Computed values

Within HSE06 hybrid DFT, monoclinic Na2Tm2B2TeO10 (P2_1/c, monoclinic) (remark: 4f levels left out) is found to have a calculated band-gap energy of 5.08 eV.
Within r2SCAN meta-GGA, HfTaW (Imma) is found to have a calculated band-gap energy of 0.00 eV.
Within HSE06 hybrid DFT, trigonal BaCaMg2Si2 (P-3m1, trigonal) is found to have a calculated band-gap energy of 0.00 eV.
Within r2SCAN meta-GGA, tetragonal ThFe2Si2 (I4/mmm, tetragonal) is found to have a calculated band-gap energy of 0.00 eV.
Within HSE06 hybrid DFT, monoclinic YMnO3 (P2_1/c, monoclinic) is found to have a calculated band-gap energy of 3.14 eV. Experimentally, YMnO3 (hexagonal, P63cm) has an optical gap of 1.28 eV (single crystal, 298 K, absorption edge).
Within r2SCAN meta-GGA, tetragonal CuF (I4_1/amd, tetragonal) is found to have a calculated band-gap energy of 1.32 eV.
RbHgSbSe3 (P21/c) was studied in HSE06 hybrid DFT, where its calculated band-gap energy equals 1.78 eV. Experiment gives RbHgSbSe3 (P21/c) an optical gap of 1.7 eV (roughly, at an unstated temperature, by diffuse reflectance).
hexagonal PdV4S8 (P6_3/mmc, hexagonal) was studied in r2SCAN meta-GGA, where its calculated band-gap energy equals 0.00 eV.